MnO₃Sr₂ [Immm, orthorhombic] (+1% [010] uniaxial strain) was studied in HSE06 (remark: doubtful: the k-mesh, or the interpolation on it, may be too coarse), where its largest local magnetic moment (spin contribution) equals 3.465 μB.

Within PBEsol, Sc3GeSe2 [Immm] (+3% uniaxial strain along [100]) (remark: without LO-TO splitting) is found to have a highest phonon wavenumber at q = 0 (without LO–TO splitting) of 258 cm^-1.

Within HSE06, Mg2NiN2 [C2/m] (remark: doubtful) is found to have a calculated band gap of 0.94 eV.

AlAs₄NSb₄ [I4̄, tetragonal] was studied in PBEsol, where its DOS within ~0.2 eV of EF equals 0.203 states/eV per atom, its Voigt–Reuss–Hill shear modulus equals 13.02 GPa, its Hill-averaged Young's modulus equals 35.70 GPa, its single-crystal elastic constant C11 equals 59.08 GPa, its single-crystal elastic constant C12 equals 29.66 GPa and its single-crystal elastic constant C13 equals 40.51 GPa.

As₂Ga₃In₃Sb₄ [P3m1, trigonal] was studied in r²SCAN0, where its calculated lowest direct bandgap equals 0.515 eV.

Within r2SCAN, CdMgSSe [P3m1, trigonal] (-0.5% isotropic strain within the (0001) plane) is found to have a cell volume per atom of 25.6 Å³/atom.

MgZnO2 [P4/nmm] (-2% biaxial strain in the (001) plane) was studied in PBEsol+U, where its calculated lowest direct bandgap equals 3.164 eV. Measurements on MgZnO2 (alloy, P63mc) find a band gap of 4.5 eV (film).

LiRhS₂ [P3̄m1, trigonal] was studied in PET-OMat-S (machine-learned potential), where its cell volume per atom equals 15.9 Å³/atom.

AlGaO₈V₂ [C2/m, monoclinic] was studied in PBEsol (remark: doubtful), where its effective mass of electrons equals 4.68 m_e.

Ca4TeSF4 [C2/m] (on the lattice of Ca4SeSF4) was studied in PBEsol (remark: without LO-TO splitting), where its highest phonon wavenumber at q = 0 (without LO–TO splitting) equals 343 cm^-1.

Within HSE06, Mg2ZrTiO6 [C2/m] is found to have a D_calc of 4.325 g/cm³, an average distance from each atom to its closest neighbor of 1.973 Å, a lattice parameter along the a axis of 9.135 Å, a lattice constant b of 5.536 Å, a c of 5.151 Å and an angle β between the conventional lattice vectors a and c of 123.3 degrees.

K2Li2ZrTe4 [C222] was studied in r2SCAN, where its cell volume per atom equals 34.9 Å³/atom.

HgO [P6₃mc, hexagonal] (using the CdO cell parameters) was studied in HSE06, where its DOS within ~0.2 eV of EF equals 0.044 states/eV per atom.

Within HSE06, Tl3TeBr [C2/m] is found to have a lattice parameter along the a axis of 12.57 Å, a lattice constant b of 4.612 Å, a c of 13.53 Å, a D_calc of 7.117 g/cm³, an average distance from each atom to its closest neighbor of 3.222 Å and an angle β between the conventional lattice vectors a and c of 102.5 degrees.

Within r2SCAN, NaK4NBr2 [R-3m] is found to have a calculated band gap of 0.00 eV.

Within PBEsol, LaHgS2 [Pmma] (remark: without LO-TO splitting) is found to have a highest phonon wavenumber at q = 0 (without LO–TO splitting) of 234 cm^-1.